Calculated properties

When Ag2GeS3 (Cmc21) is measured, the smallest direct gap is 2.13 eV (powder, UV-vis diffuse reflectance). According to evGW0, orthorhombic Ag2GeS3 (space group Cmc21) (single point on the r2SCAN geometry) has a calculated E_g^dir of 2.17 eV.

According to GW (G0W0@r²SCAN), monoclinic SrCuSbOSe2 (space group P21/m) has a calculated E_g^dir of 2.03 eV, a calculated band gap with SOC of 1.88 eV and a calculated minimum direct band gap with spin-orbit coupling of 1.96 eV.